compound  symmetry  system  expt.  functional  remark  result
AlBN2  P3m1, no. 156  neutral nitrogen-site vacancy (V_N) (next to 1 B), biaxially strained by -1% in the (0001) plane, supercell of 36 atoms, pure-element chemical potentials  -  MACE-MPA-0 (machine-learned potential)  -  defect formation enthalpy ΔHf 3.9 eV
alpha-cristobalite germanium oxide  -  -  GeO2 (phase not stated): formation enthalpy -580 kJ/mol (298 K)  DFT-r2SCAN  doubtful: it includes the strain energy of another functional's geometry  formation energy per atom -1.7 eV/atom
caesium iodide  -  (001) surface slab, thickness t ≈ 8 Å  -  DFT-PBEsol  -  VBM depth below vacuum 5.5 eV
magnesium dioxide  R-3m, no. 166  (11-20) face, slab thickness = 7.9 Å  MgO2 (Pa-3): optical gap 4.41 eV (nanostructure, UV-Vis absorption)  HSE06@PBE  -  calculated lowest direct bandgap 4.242 eV